Task: estimate the DFT (PBE) result for Ca3HgCu2O6 (P2/m).
Answer: atomic volume 13.2 Å³/atom

Task: estimate the DFT-LDA result for Ge3SiO8 (C2/m).
Answer: atomic volume 8.7 Å³/atom

Q: What does AM05 give for Ti3Mo3Si5 (Cm)?
A: The atomic volume is 14.8 Å³/atom.

Task: estimate the DFT (PBEsol) result for NiAl2 (P-3m1) (ε_[0001] = -0.8%, uniaxial).
Answer: atomic volume 13.4 Å³/atom

Task: estimate the DFT (PBEsol) result for anatase-type zirconium oxide ((110) in-plane biaxial strain of -1%).
Answer: atomic volume 14.1 Å³/atom
Experimentally, unstrained ZrO2 (P21/c) has a volume of 11.72 Å³/atom (diffraction).

Task: estimate the DFT (PBEsol) result for CuFe5Se6 (P-3m1).
Answer: atomic volume 14.7 Å³/atom

Q: What does r2SCAN meta-GGA give for caesium hexafluorotitanate (Cs2TiF6) (P-3m1) (ε_[1-100] = +2.4%, uniaxial)?
A: The atomic volume is 18.5 Å³/atom.
Experiment gives unstrained Cs2TiF6 (P-3m1) a volume of 18.59 Å³/atom (295 K, diffraction).

Q: What does DFT (PBE) give for gamma-SnF2 (P41212)?
A: The atomic volume is 19.7 Å³/atom.
Measurements on SnF2 (P212121) find a volume of 18.11 Å³/atom (diffraction).